Q: What does r2SCAN+rVV10 give for Ni(NH3)2I2 in C2?
A: The cell volume per atom is 15.9 Å³ per atom.

Task: estimate the the RPA on the volume (on PBEsol's orbitals) result for diamond cubic Si in Fd-3m.
Answer: RPA atomic volume 20.18 Å³ per atom
When Si (Fd-3m) is measured, the volume is 20.02 Å³/atom (diffraction).

Q: What does r2SCAN meta-GGA give for LaGa2Ge2 in P-3m1?
A: The crystal density is 6.17 g/cm^3, the energy above the convex hull of competing phases is 33 meV per atom, the energy of cohesion is 3.97 eV/atom and the DOS at EF is 0.34 per eV per atom.

Q: What does r2SCAN+rVV10 give for K2Mn2OS2 in I4/mmm?
A: The maximum altermagnetic spin splitting is 1.17 eV, the average AM spin splitting is 0.508 eV and the stabilization energy of the best altermagnetic state over the best non-altermagnetic state is 0.0 meV per magnetic atom.

Q: What does r2SCAN meta-GGA give for Gd3O3N in Cmcm?
A: The heat of formation is -3.07 eV/atom.

Q: What does DFT (PBE) give for WO2I2 in I4/mmm?
A: The cell volume per atom is 27.0 Å³ per atom.

Q: What does DFT (PBE) give for Lu2Sc2Hf3O12 in P1?
A: The calculated bandgap energy is 4.34 eV.

Q: What does HSE06 hybrid DFT give for Ag2Se in R-3?
A: The calculated lowest direct bandgap is 2.71 eV.
Measurements on Ag2Se (P212121) find a band gap of 0.07 eV (approximate).

Q: What does r2SCAN meta-GGA give for RbLiMnO2 in C2/m?
A: The magnetization M is 0.00 μB/atom.

Q: What does r2SCAN meta-GGA give for SrCO3 in P21/m?
A: The calculated lowest direct bandgap is 5.39 eV.

Q: What does r2SCAN+rVV10 give for KNi2AlO6 in P1?
A: The cell volume per atom is 12.7 Å³ per atom.

Task: estimate the r2SCAN meta-GGA result for K4CuO4 in I-42m.
Answer: crystal density 2.16 g/cm^3, energy above the convex hull of competing phases 146 meV per atom and energy of cohesion 3.12 eV/atom

Task: estimate the r2SCAN+rVV10 result for RbBaPdS7 in C2/m.
Answer: cell volume per atom 25.6 Å³ per atom

Task: estimate the HSE06 hybrid DFT result for Sr3Tm2O6 in R-3c.
Answer: heat of formation -3.15 eV/atom

Q: What does r2SCAN meta-GGA give for Fe2NiIrPt in P2/m?
A: The heat of formation is -0.19 eV/atom.

Task: estimate the r2SCAN+D4 result for LiAgPS3 in P-31m.
Answer: heat of formation -0.64 eV/atom